Calculated properties

formula; symmetry; system; measured; theory; result
Mn3Co5B2; P4/mbm, tetragonal; -; -; r2SCAN; calculated band gap 0.00 eV
TlBiO2; P4mm; -; -; HSE06; calculated band gap 2.14 eV
Sn2Mo3O8; R3m, rhombohedral; -; -; r2SCAN+rVV10; volume 14.7 Å³/atom
SrAu3Ga2; P6/mmm, hexagonal; -; -; r2SCAN; "density 10.96 g/cm³; energy above competing phases 85 meV/atom; states at Fermi level 0.41 per eV per atom"
N2S3Br2; P21, monoclinic; -; -; r2SCAN+D4; formation energy 0.31 eV/atom
LuScF6; Fm-3m; -; -; HSE06; volume 18.0 Å³/atom
Ni3ZrS4; Pm-3n, cubic; -; -; r2SCAN; "density 5.36 g/cm³; energy above competing phases 176 meV/atom; cohesive energy 4.70 eV/atom; states at Fermi level 0.39 per eV per atom"
NbVCN; P-3m1, trigonal; -; -; r2SCAN; "largest atomic moment 1.27 μB; magnetisation 0.00 T; size of the spin polarisation at Fermi level 0.0 %; lead of parallel spins over the best other order -23 meV per magnetic atom"
FeF3; R32; -; FeF3 (R-3c): volume = 12.98 Å³/atom (diffraction); PBE+U; volume 15.3 Å³/atom
Cu3TiO4; Pnnm; -; -; r2SCAN; "spin polarisation of a current along its best direction 0.0 %; largest altermagnetic splitting 0.00 eV; mean altermagnetic splitting 0.000 eV; lead of the best altermagnetic order over the best other -4.7 meV per magnetic atom"
Sr3Mn2Cu2As4; Immm, orthorhombic; -; -; r2SCAN; formation energy -0.83 eV/atom
AlGeSe; R-3m; -; -; DD-r2SCANH with spin-orbit coupling; excess of the least direct gap over the band gap by DD-r2SCANH 0.14 eV
Ba3Ti4F18; R3; -; -; a learned potential, which relaxed it where DFT didn't; "volume, as a learned potential alone relaxes it 15.11 Å³ per atom; formation energy, as a learned potential alone relaxes it -3.788 eV per atom; energy above rivals, as a learned potential alone relaxes it 14 meV per atom"
BiTh2ON; Cmme; -; -; r2SCANh; magnetic moment 0.00 μB/atom
RbAlMoI7; P21; -; -; r2SCAN+rVV10; "largest atomic moment 2.15 μB; magnetisation 0.00 T; lead of parallel spins over the best other order -219 meV per magnetic atom"
Sr3CaO4; Pm-3m; -; -; r2SCAN; "density 4.64 g/cm³; energy above competing phases 37 meV/atom; cohesive energy 5.35 eV/atom"
Li4TiO4 (lithium orthotitanate); I222, orthorhombic; -; -; r2SCANh; formation energy -2.52 eV/atom
MnSeO4; Cmcm; -; -; r2SCAN; magnetic moment 0.00 μB/atom
TlCuTe4; P212121, orthorhombic; -; -; r2SCAN+rVV10; mass that the first step takes up as O2 2.6 %
KFePO4; P-1, triclinic; -; -; r2SCAN+U; "largest atomic moment 3.48 μB; magnetisation 0.00 T; lead of parallel spins over the best other order -7 meV per magnetic atom"
B2O3; Cc; -; B2O3 (P3121): volume = 9.05 Å³/atom (diffraction); r2SCAN; volume 22.6 Å³/atom
PbMnTeO6; P312; -; -; r2SCAN+rVV10; volume 13.4 Å³/atom
CrNbN; P4/nmm; -; volume = 11.36 Å³/atom (diffraction); PBE; volume 11.2 Å³/atom
AlB2-type calcium diboride; -; nonmagnetic calculation; -; r2SCAN; formation energy -0.21 eV/atom